Simulation summary

Calculations on PbSnI4 [C2/m] with HSE06 yield a calculated band gap of 2.59 eV.
With PBE0, we obtain for CaHgO2 [R-3m] a calculated band gap of 4.61 eV.
Calculations on Zr2SnC MAX phase [P63/mmc] with r²SCAN+rVV10 yield a calculated band gap of 0.00 eV.
Calculations on Cs2CuAuS2 [C2/m] with HSE06 yield a calculated band gap of 2.64 eV.
With HSE06, we obtain for Y(SH)S [P21/m] a calculated band gap of 3.04 eV.
Calculations on LiBe4AlN4 [C2/m] with HSE06 yield a calculated band gap of 5.42 eV.
Calculations on KAs2F7 [P21/c] with GW (G0W0 from r²SCAN) yield a calculated band gap of 8.62 eV.
Calculations on Cs3GdO3 [P-1] with r2SCAN yield a calculated band gap of 2.65 eV.
Calculations on ordered TlIn0.5Ga0.5F3 [Fm-3m] with HSE06 yield a calculated band gap of 2.93 eV.
Calculations on NaErSe2 [R-3m] with HSE06 (remark: 4f levels left out) yield a calculated band gap of 2.71 eV.
With HSE06, we obtain for Zr2Sn2S7 [R-3m] a calculated band gap of 0.00 eV.
Calculations on Rb2PdBr4 [P4/mmm] with r²SCAN+rVV10 yield a calculated band gap of 1.50 eV.
Calculations on Zn5TeSe4 [R3m] with HSE06 yield a calculated band gap of 1.49 eV.
With HSE06+D3, we obtain for TiOBr2 [C2/m] a calculated band gap of 2.49 eV.
With HSE06, we obtain for ZrNCl [P4/nmm] a calculated band gap of 2.73 eV. As measured, ZrNCl (R-3m) has a band gap of 3.0 eV.
Calculations on Ca3Cu2Si2 [C2/m] with r2SCAN yield a calculated band gap of 0.00 eV.
Calculations on CdAl2Te4 [P3m1] with vdW-DF3-opt2 yield a calculated band gap of 0.21 eV.
Calculations on NdNiAl2 [Cmcm] with r2SCAN (remark: 4f levels left out) yield a calculated band gap of 0.00 eV.
With HSE06, we obtain for BaCuN [C2/c] a calculated band gap of 0.53 eV.
Calculations on Sr2AlNbO6 [P-3m1] with DD-r²SCANH with spin-orbit coupling yield a calculated band gap of 5.43 eV.
Calculations on phoenicochroite (Pb2CrO5) with r²SCAN+rVV10 yield a calculated band gap of 1.75 eV. In the lab, Pb2CrO5 (C2/m) shows a band gap of 2.4 eV (film, spectral photoconductivity).
With HSE06, we obtain for Zn2Ga2S5 [C2] a calculated band gap of 3.38 eV.
Calculations on tetragonal LiInO2 with HSE06 yield a calculated band gap of 3.45 eV. In experiments on it, the optical gap is 4.0 eV (from a Tauc plot, at an unstated temperature, by diffuse reflectance, on a powder).
Calculations on PbThF8 [P-1] with r²SCAN+rVV10 yield a calculated band gap of 3.50 eV.